At the r²SCAN level, CCoMnSiSm [Amm2] shows a bulk modulus of 143 GPa.
At the r²SCAN level, CrGe2LiO6 [R3] shows a bulk modulus of 196 GPa.
According to r2SCAN+rVV10, thallous oxide [P6_3mc] has a bulk modulus of 29 GPa.
According to PBE, ZrVW [P3m1] has a bulk modulus of 174 GPa.
At the r²SCAN level, MoCo3B2 [P6/mmm] shows a bulk modulus of 306 GPa.
According to r²SCAN, H4Na2Zn [Fddd] has a bulk modulus of 25 GPa.
At the r²SCAN level, Be5Co [P-3m1] shows a bulk modulus of 145 GPa.
At the r2SCAN+rVV10 level, lead bismuth oxyiodide [I4mm] shows a bulk modulus of 52 GPa. Experimentally, PbBiO2I (tetragonal Sillen X, I4/mmm) has a bulk modulus of 43 GPa (powder, 300 K, high-pressure synchrotron XRD).
At the r2SCAN+rVV10 level, Cu2O5S2Sc2Sr3 [I4/mmm] shows a bulk modulus of 104 GPa.
At the r²SCAN level, GdKSe2 [R-3m] shows a bulk modulus of 39 GPa.
At the r²SCAN level, GeScY [I4/mmm] shows a bulk modulus of 77 GPa.
At the r²SCAN level, Al3MoTi4 [I4/mmm] shows a bulk modulus of 137 GPa.
According to r²SCAN, B12Cr2V3 [R-3m] has a bulk modulus of 260 GPa.
According to r²SCAN, AlHgSc2 [Fm-3m] has a bulk modulus of 84 GPa.
At the r²SCAN level, Lu7Ir2Te2 [Imm2] shows a bulk modulus of 76 GPa.
According to r²SCAN, BeLiSb [F-43m] has a bulk modulus of 53 GPa.
At the r²SCAN level, GdAu3 [Pmmn] shows a bulk modulus of 106 GPa.
At the r²SCAN level, SrZn5 [P6/mmm] shows a bulk modulus of 65 GPa.
At the r2SCAN+rVV10 level, Ba3C2Ge4 [Ibam] shows a bulk modulus of 39 GPa.
At the r2SCAN+rVV10 level, Cs2GeHgPo4 [I-42m] shows a bulk modulus of 18 GPa.
According to r2SCAN+rVV10, CCa2Cr2Si2 [I4/mmm] has a bulk modulus of 82 GPa.
According to r²SCAN, CaGe4Rh4Sr [P4/mmm] (no spin) has a bulk modulus of 100 GPa.
According to r²SCAN, AsNbSi [P4/nmm] has a bulk modulus of 160 GPa.
According to r²SCAN, cubic antiperovskite Ca3OSi has a bulk modulus of 66 GPa.
According to PBE, N2NbSr [R-3m] (no spin) has a bulk modulus of 176 GPa.
At the r2SCAN+rVV10 level, KNaV2N4 [P21/m] shows a bulk modulus of 92 GPa.
At the r²SCAN level, B4CrV [P6/mmm] shows a bulk modulus of 254 GPa.
According to r²SCAN, AuCuGd2Ge2 [Pmc2_1] has a bulk modulus of 91 GPa.
According to r²SCAN, AgAuLa [I4mm] has a bulk modulus of 70 GPa.
According to r²SCAN, LiZnGe [P-6m2] has a bulk modulus of 59 GPa.
According to r2SCAN+rVV10, BiCsS2 [R-3m] has a bulk modulus of 43 GPa.
At the r²SCAN level, MoB-type tungsten monoboride shows a bulk modulus of 362 GPa. Experimentally, WB (I41/amd) has a bulk modulus of 381 GPa (powder, radial X-ray diffraction in a diamond anvil cell to 36 GPa).